compound, space group, system, method, volume [Å³/atom], observed
β-NbNO, -, -, PET-MAD-S 1.6 (machine-learned potential), 10.8, volume 10.65 Å³/atom (diffraction)
WMoS3Se, P3m1, -1.5% uniaxial strain along [1-100], PET-OMat-S+D3(BJ) (machine-learned potential), 18.0, -
HfZrS4, R-3m, at 6 GPa, DFT (r2SCAN), 18.1, -
YB6, Pm-3m, +1.5% biaxial strain in the (111) plane, CHGNet 0.3.0 (machine-learned potential), 9.9, -
Tl2As2SnS6, P-3, -2.4% biaxial strain in the (0001) plane, DFT (r2SCAN), 25.3, unstrained Tl2As2SnS6 (P-3): volume 25.17 Å³/atom (diffraction)
ReMoS2Se2, P3m1, -, r2SCAN+D3(BJ), 19.0, -
AlGaAs2, Pm, -, GFN1-xTB (tight binding), 22.8, -
intermetallic CoPd, P4/mmm, -, WC, 12.8, -
intermetallic ZrTaPdZn, P4mm, -, DFT (PBEsol), 16.9, -
marcasite-type RuP2, -, -, AM05, 14.2, volume 14.42 Å³/atom (diffraction)
lithium copper zirconium antimonide (LiCuZr4Sb6), I-42m, -1% uniaxial strain along [110], PET-OMat-S (machine-learned potential), 22.6, -
MnCoPd3Ni3, P4mm, +2% uniaxial strain along [001], PET-OMat-S (machine-learned potential), 13.0, -
GaBP2, R3m, +1% uniaxial strain along [0001], rSCAN, 16.1, -
intermetallic TiW3, P2/m, +0.75% uniaxial strain along [001], PET-MAD-S 1.6 (machine-learned potential), 16.0, -
lanthanum palladium germanide (LaPd2Ge2), I4/mmm, -, DFT (PBE), 20.1, -
L12 Pt3Mn, -, -, rev-vdW-DF2, 14.9, volume 14.80 Å³/atom (diffraction)